compound  symmetry  system  functional  remark  result  expt.
monoclinic CaCdMg2Se4  #8  -  DFT-PBEsol  -  elastic Debye temperature 172.2 K  -
hexagonal Ni4SmNaSi2  #187  -  PET-OMat-S (machine-learned potential)  -  bulk modulus 73 GPa  -
simple cubic Sb  -  at 0.5 GPa  PET-MAD-S 1.6 (machine-learned potential)  -  bulk modulus 55 GPa  Sb (R-3m) at ambient pressure: bulk modulus = 36.9 GPa (piston displacement)
TaNb2VO10  Pm  -2.25% biaxial strain in the (001) plane  PET-OMat-S+D3(BJ) (machine-learned potential)  -  volume 13.5 Å³/atom  -
rhombohedral Ge2Ga2Te5  #160  -  rev-vdW-DF2  -  energy of formation -0.15 eV/atom  -
Rb2MoO4  C2/m  +2% uniaxial strain along [100]  DFT-PBE  -  volume 21.5 Å³/atom  unstrained Rb2MoO4 (C2/m): volume = 20.24 Å³/atom (diffraction)
Mg4PBr5  P-62m  -  PET-OMAD-S (machine-learned potential)  -  volume 27.9 Å³/atom  -
hexagonal Mn2SrBaO6  #187  [1-100] axis strained uniaxially by -1.2%  DFT (r2SCAN)  not the ground state  mean transverse strain 0.264 %  -
cubic ZrP  #225  at 5 GPa  DFT (r2SCAN)  without LO-TO splitting  top optical phonon 334 cm-1  -
rhombohedral Pd4Y3  #148  at 2 GPa  PET-OMAD-S (machine-learned potential)  -  volume 19.5 Å³/atom  -
rhombohedral AlGaO3  #146  +2.25% equibiaxial strain in (0001)  DFT-PBE  -  calculated smallest direct gap 3.154 eV  AlGaO3 (alloy, R-3c): band gap = 6.45 eV (film, XPS energy-loss onset)
monoclinic CuAu7  #12  -  DFT (LDA)  doubtful: the k-mesh, or the interpolation on it, may be too coarse  density of states within about 0.2 eV of the Fermi level 0.251 states/eV per atom  -
rhombohedral B6N5P  #155  at 1 GPa  optB88-vdW  -  mean electron mass 0.69 m_e  -
Mg3SeTe2  Imm2  -  DFT (LDA)  doubtful  hole mass (harmonic mean over directions) 0.723 m_e  -
tetragonal NbN  #109  -  DFT-PBEsol  -  shear modulus (Hill average) 250.0 GPa; Young's modulus (Hill average) 602.1 GPa; elastic constant C11 733.2 GPa; elastic constant C12 158.4 GPa; elastic constant C13 154.6 GPa  NbN (phase not stated): shear modulus = 156 GPa (isotropic average); NbN (ε, hexagonal, P63/mmc): Young's modulus = 480 GPa
trigonal TaSi5C6  #156  -  MACE-MPA-0 (machine-learned potential)  -  shear modulus (Hill average) 121.5 GPa; Young's modulus (Hill average) 305.4 GPa; elastic constant C11 389.2 GPa; elastic constant C12 127.6 GPa; elastic constant C13 98.17 GPa; elastic constant C33 458.9 GPa  -